Within r2SCAN, Sr<sub>13</sub>Pt<sub>2</sub> in P-1, no. 2 is found to have a G of 8.6 GPa, a Young's modulus (Y) of 21.4 GPa, a Poisson ratio of 0.25, a D<sub>calc</sub> of 3.41 g/cm³, a bulk modulus B of 14.2 GPa and a universal anisotropy index (5G_V/G<sub>R</sub> + K<sub>V</sub>/K<sub>R</sub> − 6) of 0.67.
Within r²SCAN+rVV10 shifted to the HSE06 gap, Zn(O2)F2 in P2/c is found to have a RI (long-wavelength limit) of 1.46, an optical dielectric constant of 2.15, an index of refraction n for 589 nm light of 1.48, a long-wavelength refractive-index anisotropy of 0.096, a double refraction for 589 nm light of 0.095 and an Abbe number (ν<sub>d</sub>) of 49.
Within r²SCAN+U, ZrVO4 in Cmmm is found to have a V<sub>zz</sub>(Zr) of 5.03 ×10²¹ V/m², an asymmetry parameter of the electric field gradient at Zr of 0.35, an absolute value of the nuclear quadrupole coupling constant of zirconium of 21.4 MHz, a highest nuclear quadrupole resonance frequency of zirconium of 6.27 MHz, a V<sub>zz</sub>(V) of 5.75 ×10²¹ V/m² and an asymmetry parameter of the electric field gradient at V of 0.46.
Within r2SCAN, SrYGa in Cmcm, no. 63 is found to have a density of electronic states at ε<sub>F</sub> of 0.62 per eV per atom.
Within r2SCAN, MgCo<sub>4</sub>Sn<sub>6</sub> in I-42m, no. 121 is found to have an occupation n_3d per Co atom of 8.1, an occupied Co 3d band center relative to the Fermi level of -1.79 eV, an occupation n_5s per Sn atom of 1.5, an occupied Sn 5s band center relative to the Fermi level of -7.85 eV, an occupation n_5p per Sn atom of 2.8 and an occupied Sn 5p band center relative to the Fermi level of -3.83 eV.
Within r2SCAN, Ru<sub>2</sub>HfGa in P4/mmm, no. 123 is found to have a lightness (L*) of 71, an a* of -2, a yellowness (b*) of -2 and a metric chroma C*<sub>ab</sub> of 3.
CaNiZn in Imma was studied in r2SCAN, where its spectral reflectance R(λ) at 450 nm equals 56 %, its spectral reflectance R(λ) at 550 nm equals 57 %, its spectral reflectance R(λ) at 633 nm equals 58 % and its spectral reflectance R(λ) at 650 nm equals 58 %.
Within r²SCAN+rVV10, CuTe2Br in P21/c is found to have a dE_g/dP of -63.3 meV/GPa, a calculated bandgap volume deformation potential α<sub>V</sub> of 1.32 eV, a calculated a<sub>V</sub> (lowest direct gap) of 0.59 eV and a bulk modulus B of 20.8 GPa.
Within r²SCAN+rVV10, K3AgU2S6 in C2/m is found to have a partial DOS of Ag 4d states at E<sub>F</sub> per eV and Ag atom of 0.003, a partial DOS of U 6d states at E<sub>F</sub> per eV and U atom of 0.058, a partial DOS of U 5f states at E<sub>F</sub> per eV and U atom of 0.71 and a partial DOS of S 3p states at E<sub>F</sub> per eV and S atom of 0.030.
Within r²SCAN+rVV10, ordered RbI<sub>0.2</sub>Cl<sub>0.8</sub> in C2/m, no. 12 is found to have a mean Bader basin volume V<sub>Bader</sub> of Rb of 29.3 Å³, a mean Bader basin volume V<sub>Bader</sub> of I of 59.0 Å³ and a mean Bader basin volume V<sub>Bader</sub> of Cl of 40.8 Å³.
Within HSE06, LaCr(PO<sub>4</sub>)<sub>2</sub> in P-3, no. 147 is found to have a calculated lowest direct bandgap of 5.46 eV.
Within r2SCAN, Laves phase U<sub>2</sub>Fe<sub>3</sub>Ge is found to have a magnetic moment per atom of 0.33 μ_B/atom. Measurements on it find a saturation moment per atom of 0.1667 μB (2 K, magnetisation).